| compound | symmetry | case | theory | result | measured |
|---|---|---|---|---|---|
| In2GaAlSb4 | Pmm2 | - | PET-MAD-S 1.6 (machine-learned potential) | formation energy -0.2 eV/atom | - |
| open-framework Si (Si24) | Cmcm | at 6 GPa | HSE06@PBE | calculated smallest direct gap 1.010 eV | Si (Cmcm) at ambient pressure: smallest direct gap 1.39 eV (powder, optical absorption edge) |